Calculated properties

Al7 Ba1 Ge1 Sr1 [P4mm, #99] / GGA-PBEsol (remark: doubtful: it includes the strain energy of another functional's geometry) / heat of formation -0.3 eV atom⁻¹
Ge1 Si1 [Cm, #8], at 1.5 GPa / Tersoff (force field) / atomic volume 21 Å3/atom
C1 Ti1 W1 [P3m1, #156], at 2.5 GPa / r2SCAN meta-GGA / wavenumber of the lowest-lying optical phonon at the Brillouin zone centre (negative if imaginary) 182.2 cm-1
Al1 As3 Ga2 [I-4m2, #119] / SevenNet-0 (machine-learned potential) / atomic volume 24 Å3/atom
gallium orthoniobate [P-4m2, #115] / GGA-PBEsol / calculated direct gap E_g,dir 2.364 eV
Al3P2As [P3m1], on the lattice of Ga3P2As / GGA-PBEsol / bulk elastic modulus 87 GPa
N1 Nb1 O1 [I4_1md, #109] / GW (G0W0@PBEsol) / calculated E_g 1.9 eV; vs lab value: N1 Nb1 O1 (P21/c): band gap 2.1 eV (film)
Cd1 Cu3 O8 Si1 Sn1 [R3m, #160] / GGA-PBEsol (remark: doubtful: the gap is so narrow that the bands may be inverted) / electron effective mass 1.49 m_e
elemental sulfur [P3_121, #152] / GGA-PBEsol / calculated density 2.150 g/cm3 / average nearest-neighbor distance 2.074 Å / lattice constant a 4.417 Å / cell length c 4.398 Å / average of the 2 shortest interatomic distances from the S site 2.074 Å; vs lab value: S (octahedral (orthorhombic), Fddd): density 2.07 g/cm³ (273 K)
SiSn [P63mc], started as P63mc (form 1) / GGA-PBEsol / calculated E_g 0.3 eV
cubic nickel diarsenide / r2SCAN meta-GGA / wavenumber of the lowest-lying optical phonon at the Brillouin zone centre (negative if imaginary) 109.5 cm-1
Ag10 Cu2 Sb1 Sn3 [Pm, #6], under uniaxial strain of -0.8% in the [010] direction / MACE-MPA-0 (machine-learned potential) / atomic volume 19 Å3/atom
Ga1 Hg1 Re2 [P4/mmm, #123] / PET-OMat-S (machine-learned potential) / G_VRH 33.56 GPa / Hill-averaged Young's modulus 79.55 GPa / C11 63.42 GPa / C12 15.10 GPa / C13 56.20 GPa / C33 104.7 GPa
rubidium nickel trichloride [P6_3/mmc, #194], biaxially strained by -1.5% in the (0001) plane / B3LYP / net magnetic moment μ 0.4 Bohr magnetons per atom
B1 Ba1 Cu1 La1 O5 [P4bm, #100] / r2SCAN meta-GGA / atomic volume 13 Å3/atom; vs lab value: volume 12.96 Å³/atom (diffraction)
Ge1 O4 Sn1 [Cmmm, #65], under uniaxial strain of +3% in the [001] direction / GGA-PBE / maximum first-shell bond length around tin 2.088 Å / average transverse strain -1.036 %